DFT results

1. Sn2CuBa (Cmcm, orthorhombic): DFT-PBEsol resistivity anisotropy ρ_max/ρ_min 3.15, phonon-limited resistivity along the most conductive direction at 300 K 23.44 μΩ-cm, resistivity of a square wire of width 8 nm at 300 K 43.0 μΩ-cm, Drude scattering time τ at 300 K 8.6 fs, PBEsol plasma energy 4.10 eV, ρ_ph(77 K) from Ziman's resistivity formula 7.31 μΩ-cm
2. HfCuLiS3 (Cmc21, orthorhombic): DFT-r2SCAN enthalpy of formation -1.31 eV/atom
3. Au5K (P6/mmm, hexagonal): DFT-r2SCAN cell volume per atom 21.4 Å^3/atom; vs observed: volume = 20.75 Å³/atom (diffraction)
4. LaCs3F6 (R-3, rhombohedral): DFT-r2SCAN static relative permittivity 9.9
5. NiCaBN (P4/nmm, tetragonal): r²SCAN+rVV10, from the optical spectrum free-carrier plasma frequency ω_p 2.38 eV
6. RuPo2 (Pnnm, orthorhombic): DFT-r2SCAN cell volume per atom 26.0 Å^3/atom
7. GaAgSiTe4 (I-4, tetragonal): an optimally tuned hybrid (PBE-based) tuned short-range Hartree–Fock exchange fraction 29.1 %, ⟨r²⟩ − ⟨r⟩² of the Wannier function used for tuning 3.27 Å²
8. BeCaAsF (R-3m, rhombohedral), temperature: 300: Boltzmann equation in PET-MAD, on a structure that the potential relaxed and DFT didn't Tr(κ_L)/3 at 300 K (BTE, ML interatomic potential) 11.91 W m-1 K-1, κ_ph at 300 K along the most thermally conductive direction, from the BTE using a machine learning potential (MLP) 13.94 W m-1 K-1, LTC in the most thermally resistive direction at 300 K from the phonon Boltzmann equation with MLIP force constants 7.85 W m-1 K-1, anisotropy factor κ_lat(max)/κ_lat(min) at T = 300 K from the BTE with MLIP force constants 1.77, mean phonon thermal conductivity κ_ph at 300 K for isotopically pure material (Boltzmann transport, machine-learned force field) 12.00 W m-1 K-1, mean frequency-normalised phonon linewidth at 300 K from MLIP-based Boltzmann transport 1.2 %
9. BiGa3Zn2Ba4Na (P-6m2, hexagonal): DFT-r2SCAN cell volume per atom 30.1 Å^3/atom
10. Be2Pd3Ba (P6/mmm, hexagonal): DFT-r2SCAN enthalpy of formation -0.54 eV/atom
11. orthorhombic InS (Pnnm, orthorhombic): r²SCAN+rVV10 ρ 5.15 g cm⁻³, energy relative to competing phases -35 meV/atom, cohesive energy E_c 3.57 eV/atom; vs observed: density = 5.18 g/cm³
12. Be2LiF5 (C2, monoclinic): DFT-r2SCAN ε_∞ 1.82
13. AuNaTe (Cmcm, orthorhombic): r²SCAN+rVV10 (remark: without LO-TO splitting) highest phonon wavenumber at q = 0 (without LO–TO splitting) 190 cm⁻¹
14. Pb3I2Cl4 (R-3m, rhombohedral): r²SCAN+rVV10 (remark: without LO-TO splitting) highest phonon wavenumber at q = 0 (without LO–TO splitting) 183 cm⁻¹
15. MgLiF3 (R-3, rhombohedral): DFT-r2SCAN enthalpy of formation -3.55 eV/atom
16. AuPdNb6 (Pm-3, cubic): r²SCAN+rVV10 ρ 10.28 g cm⁻³, energy relative to competing phases 18 meV/atom, cohesive energy E_c 6.26 eV/atom, N(E_F) 1.39 per eV per atom
17. In6Hg2Ba (P4/mmm, tetragonal), wavelength: 633, thickness: 10: PBEsol, from the optical spectrum free-carrier plasma frequency ω_p 5.17 eV
18. RuCuBe2 (Fm-3m): DFT-r2SCAN cell volume per atom 10.0 Å^3/atom
19. KBa2AgO4 (I4/mmm): G0W0@r²SCAN, before the exciton theoretical G₀W₀ quasiparticle gap (excitonic effects neglected) 3.75 eV
20. inverse perovskite AlSc3N: DFT-r2SCAN E_p,mid/E_p,max of the three principal plasma energies 1
21. PdYbH3 (Pm-3m, cubic): DFT-r2SCAN theoretical band gap 0.00 eV
22. Y2O2Se (P-3m1): DFT-r2SCAN theoretical band gap 2.59 eV
23. Zn2NH2F3 (P2221, orthorhombic): r²SCAN+rVV10 net magnetization 0.00 Bohr magnetons per atom
24. RbGeI3 (R3c, rhombohedral): r²SCAN+rVV10 ρ 4.38 g cm⁻³, energy relative to competing phases 27 meV/atom, cohesive energy E_c 2.71 eV/atom
25. K2ZnMo2O8·2H2O (P-1, triclinic): r²SCAN+rVV10 pressure derivative of the average refractive index (dn/dP) 18.08 10⁻³ per GPa, stress-optical constant C_max 6.46 per TPa, maximum acousto-optic figure of merit M_2 for longitudinal waves 13.2 10⁻¹⁵ s³/kg, largest Brillouin scattering figure of merit n⁷p²/ρv 227.1 10⁻⁹ m² s/kg
26. Ca3PbS4 (R-3m): a calculation of effective masses (r²SCAN on HSE06's structure, without spin-orbit coupling) hole effective mass in the lightest direction 0.429 m₀, hole effective mass in the heaviest direction 0.93 m₀, energy separation to the next band at the valence band maximum 0.75 eV
27. Pt2BeZn (P4/mmm): DFT-r2SCAN electron-phonon resistivity at 300 K 4.0 μΩ-cm
28. Rh6MgAs4 (R-3m, rhombohedral): DFT-r2SCAN net magnetization 0.00 Bohr magnetons per atom
29. B2 ZnY (Pm-3m, cubic): r²SCAN, from the optical spectrum free-carrier plasma frequency ω_p 4.45 eV
30. Na4SnO3 (Cc): r²SCAN+rVV10 theoretical E_g^dir 2.22 eV
31. Sn2Na7H (Cmcm, orthorhombic): DFT-r2SCAN enthalpy of formation -0.19 eV/atom
32. NbMg2N3 (C2/m, monoclinic): DFT-r2SCAN net magnetization 0.00 Bohr magnetons per atom